DFT results

- AuLu₃O₆ (P-1): HSE12 calculated band-gap energy 4.2 eV
- GaIn₂AsP₂ (Cm): PBEsol+D3(BJ) calculated band-gap energy 0.0 eV
- Li₂RbH₃ (I4/mmm): DFT-HSE06 calculated band-gap energy 3.8 eV
- AgIn2AsS2 (I-4m2), at 1 GPa: GW (G0W0@HSE06) calculated band-gap energy 1.0 eV
- Al₂GaN₃ (Immm), +1.5% biaxial strain in the (010) plane: HSEsol calculated band-gap energy 3.9 eV; vs expt.: Al2GaN3 (alloy, P63mc): band gap = 4.87 eV (film, optical transmittance and reflectance)
- RuGa2 (Fddd): HSE03 calculated band-gap energy 0.4 eV; vs expt.: band gap = 0.42 eV (thermal gap)
- MnCu₃ (R-3m): optB88-vdW+SOC (remark: not the ground state) calculated band-gap energy 0.0 eV
- Zn₅MgS₅Se (Cm): DFT-HSE06 calculated band-gap energy 3.2 eV